First-principles data

Calculations on wurtz-stannite Li2CdGeO4 with a photodiode's simulation (drift-diffusion, with HSE06's gap and AMSET on r2SCAN's bands) (remark: for evenly absorbed light, since the calculation absorbs none) yield a saturation current density of 1701.6 A/cm². With r²SCAN, we obtain for the (1 0 -1) surface of monoclinic WAs2 (#12) a surface energy of 0.88 J/m2. With r²SCAN, we obtain for bilayer manganite Sr2NdMn2O7 (remark: 4f moments left out; the magnetic order is undecided) a largest atomic moment of 2.93 μB, a magnetisation of 0.55 T, a size of the spin polarisation at Fermi level of 100 % and a lead of parallel spins over the best other order of 4 meV per magnetic atom. With r²SCAN, we obtain for orthorhombic Zr2TaC3 (#71) a formation energy of -0.93 eV/atom. Calculations on tetragonal EuIr2Si2 (#139) with LDA yield a reflectance at 58.4 nm by TDDFT of 10.9 %, a reflectance at 30.4 nm by TDDFT of 1.24 %, a depth of absorption at 58.4 nm by TDDFT of 10.7 nm and a depth of absorption at 30.4 nm by TDDFT of 20.2 nm. With r²SCAN, we obtain for monoclinic Y4Al2O9 (#14) a volume of 13.6 Å³/atom. Experiment gives it a volume of 13.60 Å³/atom (293 K, diffraction). With r2SCAN+rVV10, we obtain for rhombohedral Zn3InAlSe6 (#146) a formation energy of -0.83 eV/atom. Calculations on orthorhombic MgBe2Se3 (#36) (temperature: 900, bands: hse06, carriers: electrons, doping: 19) with r2SCAN's bands fitted to HSE06's (with spin-orbit coupling) yield a band gap of the bands used, in HSE06 with spin-orbit coupling of 4.23 eV. Calculations on monoclinic wolframite-type CuWO4 with r2SCAN+U yield a formation energy of -1.73 eV/atom. In experiments on CuWO4 (P-1), the formation enthalpy is -1105 kJ/mol (298 K). With r²SCAN, we obtain for tetragonal HfNbC2 (#141) a net magnetic moment of 0.00 μB/atom. Calculations on PrMn2Si2 (I4/mmm) with r²SCAN yield a density of 5.65 g/cm³, an energy above competing phases of -82 meV/atom and a states at Fermi level of 0.61 per eV per atom. In the lab, PrMn2Si2 (I4/mmm) shows a density of 5.94 g/cm³ (ThCr2Si2 type, powder, 293 K, from lattice constants, neutron diffraction). Calculations on orthorhombic Nb3B4 (#71) with r²SCAN yield a spin polarisation of the current, negative for the minority spin of 0.00 %, a lowest plasma frequency of any direction of 5.27 eV, a highest plasma frequency of any direction of 6.26 eV, a resistivity times mean free path of 10.9 10⁻¹⁶ Ω m², a resistivity times mean free path, along the best axis of 8.9 10⁻¹⁶ Ω m² and a resistivity times mean free path, along the worst axis of 13.0 10⁻¹⁶ Ω m². Calculations on rhombohedral Sb4TeSe2 (#166) with r2SCAN+D4 yield a density of 6.16 g/cm³, an energy above competing phases of 38 meV/atom and a states at Fermi level of 0.02 per eV per atom. With perturbation theory (r2SCAN), we obtain for Li2CdGeS4 (Pmn21) (temperature: 300, bands: hse06, carriers: holes, doping: 19) an electronic permittivity, as AMSET was given it of 4.5. Calculations on monoclinic Mg(ClO4)2 (#14) with a fit to the RPA's screening (on r2SCAN's bands) yield an inverse range of the screening of 1.42 Å⁻¹. With r²SCAN, we obtain for orthorhombic Cu2Te3 (#51) (wavelength: 633, thickness: 10) a least plasma energy over polarisations of 2.92 eV, a ratio of the second-greatest to the greatest of the three principal plasma energies of 0.75, a reflectance at 633 nm of 40 %, a plasmonic quality −ε1/ε2 at 633 nm of 0.00, a lightness L* of 69 and a redness a* of -5. Calculations on monoclinic ordered BeTe0.6Se0.4 (#5) (temperature: 300) with r2SCAN+rVV10 yield a lattice thermal conductivity along c at 300 K by the Boltzmann equation in r2SCAN of 39.84 W/(m K). Calculations on monoclinic FeSiB (#12) with r²SCAN yield a share of the positive part of the expansion at 300 K that modes with a negative Grüneisen parameter cancel, by r2SCAN of 0.00 %, a mean linear thermal expansion at 300 K in the full quasi-harmonic approximation by r2SCAN of 6.7 10⁻⁶/K and a product of Young's modulus and the square of r2SCAN's mean linear expansion at 300 K of 16.0 J/(m³ K²). Calculations on monoclinic Pb2YSbO6 (#15) with r2SCAN+rVV10 yield a net magnetic moment of 0.00 μB/atom. Calculations on orthorhombic Pb3CrO6 (#36) with r²SCAN yield a formation energy of -1.57 eV/atom. Calculations on tetragonal Zn3CoFe8O16 (#115) with r2SCAN+U yield a theoretical band gap of 1.28 eV. With r²SCAN, we obtain for orthorhombic Y2Co3Ge5 (#72) a shear modulus of 34 GPa and a Young's modulus of 93 GPa. Calculations on rhombohedral Al6WO12 (#148) (temperature: 300, mass of: W, mass: 96.0) with Boltzmann equation in r2SCAN, with W's mass set to 96 yield a mean lattice thermal conductivity at 300 K by the Boltzmann equation in r2SCAN, with one element's mass changed of 7.43 W/(m K), a lattice thermal conductivity in its best direction at 300 K by the Boltzmann equation in r2SCAN, with one element's mass changed of 8.13 W/(m K), a lattice thermal conductivity in its worst direction at 300 K by the Boltzmann equation in r2SCAN, with one element's mass changed of 7.07 W/(m K), a ratio of the best direction's lattice thermal conductivity to the worst's at 300 K by the Boltzmann equation in r2SCAN, with one element's mass changed of 1.15, a mean lattice thermal conductivity with one isotope of each element at 300 K by the Boltzmann equation in r2SCAN, with one element's mass changed of 7.43 W/(m K) and a mean width of the phonons, as a share of their frequency, at 300 K by the Boltzmann equation in r2SCAN, with one element's mass changed of 2.30 %. Calculations on orthorhombic PtBe2 (#70) with r²SCAN yield a theoretical band gap of 0.00 eV. With r2SCANh, we obtain for tetragonal GaTiTaO6 (#102) an electronic permittivity of 5.08, a lowest optical vibration at Γ of -17 cm⁻¹ and a highest vibration at Γ, with the longitudinal shift of 865 cm⁻¹. With linear response in r2SCAN, we obtain for orthorhombic Nd2Zn2Ga3 (#63) (spin-orbit: if heavy) an electron-phonon coupling λ of 0.58. With rev-vdW-DF2, we obtain for rhombohedral HgZrS2 (#166) a density of 5.94 g/cm³. With r2SCAN, from the Fermi surface, we obtain for cubic BaSrHfNbO6 (#216) a mean plasma frequency of 2.85 eV. Calculations on the (10-14) surface of rhombohedral NiSnO3 (#148) with r2SCAN+U yield a surface energy of 1.26 J/m2. Calculations on scheelite-type ZrGeO4 with r2SCAN+rVV10 yield a formation energy of -2.88 eV/atom. With optB86b-vdW, we obtain for tetragonal TmBi2O4Cl (#123) a formation energy of -2.23 eV/atom. With r²SCAN, we obtain for CuHg2AlS4 (I-42m) a volume of 21.9 Å³/atom.